Simulation summary

PBE predicts that Al$_{2}$C$_{4}$Ta$_{3}$Ti$_{3}$ (space group P$\bar{3}$m1) has an electronic density of states near the Fermi level (within about 0.4 eV) of 0.292 states/eV per atom.

PBEsol predicts that tetragonal O$_{3}$PbTi ((110) biaxial strain, ε = -1.6%) (remark: doubtful) has a c lattice constant of 4.190 Å. Experiment gives unstrained O3PbTi (tetragonal perovskite, P4mm) a = 3.902, c = 4.143 Å.

PBE gives La3Pb (space group Pm-3m) (remark: without LO-TO splitting) a highest phonon wavenumber at q = 0 (without LO–TO splitting) of 102 cm-1.

MACE-MPA-0+D3(BJ) (machine-learned potential) gives hexagonal Li$_{3}$P (space group P6$_{3}$/mmc) ((11$\bar{2}$0) biaxial strain, ε = -0.5%) a mean atomic volume of 13.5 Å^3/atom. Measurements on unstrained Li3P (P63/mmc) find a volume of 14.63 Å³/atom (167 K, diffraction).

PBE+U predicts that Ba$_{5}$O$_{15}$V$_{4}$Zr (space group P1) has a formation enthalpy of -3.06 eV atom⁻¹.

PBEsol gives zincblende CHf a lattice parameter along the a axis of 5.015 Å, a calculated density of 10.03 g/cm^3, a mean nearest-neighbour distance of 2.172 Å, a min. C–1NN distance of 2.172 Å and a longest C–X distance (X = first-shell neighbor) of 2.172 Å. When CHf (Fm-3m) is measured, the density is 12.7 g/cm³ (ceramic, 298 K).

PBEsol gives HgPbSTe (space group P4/mmm) a formation enthalpy of -0.24 eV atom⁻¹.

MACE-MPA-0 (machine-learned potential) gives Co$_{3}$Ir$_{3}$MoTi (space group P$\bar{4}$m2) a lowest optical phonon frequency at Γ (imaginary shown as negative) of 107.7 cm-1.

PBEsol predicts that Hf$_{3}$O$_{8}$Ti (space group P$\bar{4}$m2) has a lattice parameter along the a axis of 3.522 Å, a c lattice constant of 10.27 Å, a calculated density of 9.276 g/cm^3 and a mean nearest-neighbour distance of 2.023 Å.

PBEsol gives AgLa (space group Pm$\bar{3}$m) a lattice parameter along the a axis of 3.751 Å, a calculated density of 7.765 g/cm^3 and a mean nearest-neighbour distance of 3.248 Å. In the lab, it shows a = 3.814 Å (CsCl type, polycrystal, 298 K, X-ray diffraction).

GW (G₀W₀@PBEsol) gives marcasite FeS$_{2}$ ((001) biaxial strain, ε = +1.5%) (remark: doubtful: the step to a band edge, which was taken from another method's bands, may not hold here) a calculated bandgap energy of 0.63 eV.

PBEsol gives CaH$_{4}$Sr (space group Pmn2$_{1}$) an arithmetic mean of the Voigt and Reuss shear moduli of 28.75 GPa, a Young's modulus E in the Hill approximation of 70.91 GPa, a Poisson's ratio ν$_{H}$ in the Hill approximation of 0.233, a longitudinal sound velocity v$_{l}$ (polycrystalline) of 5.394 km/s and an aggregate shear-wave velocity V$_{S}$ of 3.182 km/s.

PET-OMat-S (machine-learned potential) predicts that As$_{3}$Ga$_{4}$Sb (space group P3m1) has a mean atomic volume of 25.4 Å^3/atom.

PBEsol gives Cd$_{3}$S$_{2}$Se (space group I$\bar{4}$m2) a formation enthalpy of -0.61 eV atom⁻¹.

PBE predicts that O$_{2}$V (space group I4$_{1}$/amd) has a calculated density of 4.175 g/cm^3, a mean nearest-neighbour distance of 1.924 Å, a lattice parameter along the a axis of 3.767 Å, a c lattice constant of 9.297 Å and a shortest interatomic distance involving V of 1.924 Å. In experiments on O2V (P21/c), the density is 4.65 g/cm³.

LAK gives MgS$_{2}$SeZn$_{2}$ (space group P3m1) ((0001) biaxial strain, ε = +3%) a ΔE vs. the undeformed cell of 16.36 meV/atom and a mean in-plane normal stress in the tension-positive convention of 4.038 GPa.